At the PBEsol level, AlC2SnTi4 (P-6m2, hexagonal) shows a volume of 14.1 Å³/atom.

At the PET-MAD-S 1.6 (machine-learned potential) level, CdMg4S3Se2 (R3m) shows a volume of 24.6 Å³/atom.

At the LDA level, Br6Cs2PbSn (Fm-3m, cubic) shows a volume of 37.7 Å³/atom.

According to PBE, MnNbRu2 (Fm-3m, cubic) has a volume of 14.8 Å³/atom.

At the PBE level, Cl4F2Li3Sc (I4/mmm, tetragonal) shows a volume of 25.5 Å³/atom.

According to PBEsol, Cu2GaInSe4 (I-4, tetragonal) (+1.2% biaxial strain in the (001) plane) has a volume of 22.9 Å³/atom.

According to PBEsol, ordered Cd0.125Zn0.875O (Amm2, orthorhombic) has a volume of 12.2 Å³/atom.

At the PBEsol level, O2Zr (C2/m, monoclinic) shows a volume of 14.7 Å³/atom. When O2Zr (P21/c) is measured, the volume is 11.88 Å³/atom (diffraction).

At the PBE level, As3Ga2In2P (P3m1, trigonal) shows a volume of 25.9 Å³/atom.

At the PET-OMAD-S (machine-learned potential) level, Cu2Sb (P4/nmm) (-1.5% biaxial strain in the (001) plane) shows a volume of 15.5 Å³/atom. As measured, unstrained Cu2Sb (P4/nmm) has a volume of 16.28 Å³/atom (diffraction).

According to PET-OMat-S (machine-learned potential), CrSi2V (P2_1, monoclinic) has a volume of 12.7 Å³/atom.

According to PET-OMat-S (machine-learned potential), Ni2CN (P4/mmm) has a volume of 8.4 Å³/atom.

According to PBE, PbSrTiSnO6 (P4/mmm) has a volume of 13.4 Å³/atom.

According to PBE+D3(BJ), rock-salt BaTe (Fm-3m) has a volume of 42.5 Å³/atom. Experiment gives it a volume of 42.62 Å³/atom (diffraction).

According to PBE, CuPb2S3 (P-6, hexagonal) has a volume of 29.6 Å³/atom.

According to rigid-ion Morse (force field), GeSi3O8 (C2/m) (-1.6% biaxial strain in the (001) plane) has a volume of 8.5 Å³/atom.